[WC] Sn4InPdAu2 (No. 10): density of electronic states g(E) within roughly 0.2 eV on either side of the Fermi level = 0.429 states/eV per atom
[DFT (PBEsol)] ordered NiGe0.5Si0.5 (No. 31), at the lattice parameters of Pd2GeSi (remark: doubtful): density of electronic states g(E) within roughly 0.2 eV on either side of the Fermi level = 0.385 states/eV per atom
[DFT (PBE)] Ga5CoHf (No. 123), (001) plane strained biaxially by +1%: density of electronic states g(E) within roughly 0.2 eV on either side of the Fermi level = 0.382 states/eV per atom, total energy per atom referenced to zero strain = 1.842 meV/atom, average in-plane stress (tensile positive) = 1.849 GPa
[rSCAN] Pd2HfTe4Se2 (No. 156): density of electronic states g(E) within roughly 0.2 eV on either side of the Fermi level = 0.446 states/eV per atom
[LAK] WGeSi (No. 107), (100) plane strained biaxially by +2.25%, remaining dimensions unchanged: density of electronic states g(E) within roughly 0.2 eV on either side of the Fermi level = 0.118 states/eV per atom
[DFT (PBEsol)] Hg2SSe (P4/nmm), on the lattice of Pb2SSe: density of electronic states g(E) within roughly 0.2 eV on either side of the Fermi level = 0.642 states/eV per atom
[DFT (PBE)] Al4Cu2Ni3Ir (No. 156): density of electronic states g(E) within roughly 0.2 eV on either side of the Fermi level = 0.515 states/eV per atom
[DFT (PBE)] cobalt (No. 225): density of electronic states g(E) within roughly 0.2 eV on either side of the Fermi level = 1.143 states/eV per atom, mean carrier speed at the Fermi energy = 3.842 10⁵ m/s, spin polarization P close to the Fermi level = -73.20 %, G_VRH = 104.7 GPa, Hill-averaged Young's modulus = 270.2 GPa, elastic constant C11 = 298.8 GPa; vs experiment: Young's modulus = 199.7 GPa (β (fcc), 298 K), C11 = 225 GPa (298 K); Co (hcp (A3), P63/mmc): shear modulus = 79.92 GPa